AlBN2 (Pmc2_1, no. 26), Si substituting for B, sublattice concentration 1/8 by HSE06@PBE → calculated width of the largest electronic gap close to EF 2.702 eV, calculated energy of the lowest unoccupied state relative to the highest occupied state 1.593 eV, net magnetic moment of the simulation cell (spin only) 1 μB, largest on-site spin moment 0.101 μB
AlN (F-43m, no. 216), neutral Li at an interstitial site, simulation box of 32 atoms by r²SCAN → calculated width of the largest electronic gap close to EF 3.826 eV, calculated energy of the lowest unoccupied state relative to the highest occupied state 0.000 eV; vs lab value: undoped AlN (zincblende, F-43m): band gap 5.34 eV
HfGeSi4N8 (F-43m, no. 216), O substituting for N (next to 1 Hf and 3 Si), x_O = 6.25% by WC → calculated width of the largest electronic gap close to EF 2.965 eV, calculated energy of the lowest unoccupied state relative to the highest occupied state 0.000 eV
β-CrPO4 (Cmcm), Sn substituting for P, 25% Sn by PBEsol+U (remark: not the ground state) → calculated width of the largest electronic gap close to EF 0.988 eV, calculated energy of the lowest unoccupied state relative to the highest occupied state 0.000 eV
ZnSnO3 (R32, no. 155) by GGA-PBEsol → calculated width of the largest electronic gap close to EF 1.080 eV, calculated energy of the lowest unoccupied state relative to the highest occupied state 1.080 eV; vs lab value: ZnSnO3 (R-3): optical gap 3.7 eV (at an unstated temperature, by optical absorption)
phenacite-type Ge3N4 by GGA-PBE → calculated width of the largest electronic gap close to EF 2.056 eV, calculated energy of the lowest unoccupied state relative to the highest occupied state 2.056 eV
ordered Cd0.25Zn0.75O (P3m1, no. 156) by HSE03 → calculated width of the largest electronic gap close to EF 1.319 eV, calculated energy of the lowest unoccupied state relative to the highest occupied state 1.319 eV; vs lab value: Cd0.25Zn0.75O (alloy, P63mc): band gap 2.46 eV (film, near-band-edge luminescence)
ordered Mg0.5Zn0.5O (R-3m, no. 166), Au substituting for Zn, biaxial ε∥ = -1.5% in (0001) ({111} in cubic indices), 25% Au by HSE → calculated width of the largest electronic gap close to EF 1.740 eV, calculated energy of the lowest unoccupied state relative to the highest occupied state 1.740 eV, net magnetic moment of the simulation cell (spin only) 1 μB, largest on-site spin moment 0.524 μB; vs lab value: Mg0.5Zn0.5O (alloy, P63mc): band gap 4.5 eV (film)